Calculated properties

compound & space group & system & functional & result & measured \\
\hline
monoclinic Nb$_2$W$_2$MoS$_{10}$ & Cm & sheet, 2-layer & r²SCAN+D3(BJ) & mean NN distance 2.411 Å; vertical distance between the top and bottom atoms 9.178 Å; average interlayer distance d 6.047 Å & - \\
trigonal Ga$_2$AlAs$_2$Sb & P3m1 & (11$\bar{2}$0) surface plane, 6.3 Å thick film & HSE06 & E$_{vac}$ − E$_{CBM}$ 4.5 eV & - \\
trigonal GaAlPSb & P3m1 & (11$\bar{2}$0) surface plane, 4.1 Å thick film & HSE06 & E$_{vac}$ − E$_{CBM}$ 3.6 eV & - \\
orthorhombic platinum monosilicide & - & zinc-for-platinum substitution, 25% Zn-doped & PBEsol & N(E) within ~0.4 eV of E$_F$ 0.299 states/eV per atom & - \\
orthorhombic diantimony trisulfide & Pnma & - & PBE+D3(BJ) & lattice constant a 11.16 Å; lattice parameter b 3.840 Å; unit-cell parameter c 10.92 Å; calculated density 4.819 g/cm^3; mean NN distance 2.544 Å; average interlayer distance d 5.582 Å & a = 11.311, b = 3.836, c = 11.229 Å (diffraction, on the paper's own axes), density 4.63 g/cm³ (stibnite, specific gravity of mineral) \\
Na3YIn2S6 & C2/m & - & PBEsol & orientationally averaged electronic relative permittivity ε$_r$,∞ 5.887; n$_{avg}$ (long-wavelength limit, mean over directions) 2.426 & - \\
4H-SnS2 & P63mc & sheet, 3 layers & LDA & ionization potential (IP) 6.9 eV & SnS2 (P-3m1): ionisation energy 6.44 eV (single crystal, 300 K, slight surface contamination, possible band bending, XPS) \\
NbMoSe4 & P-6m2 & - & r²SCAN+D3(BJ) & N(E) within ~0.4 eV of E$_F$ 0.374 states/eV per atom & - \\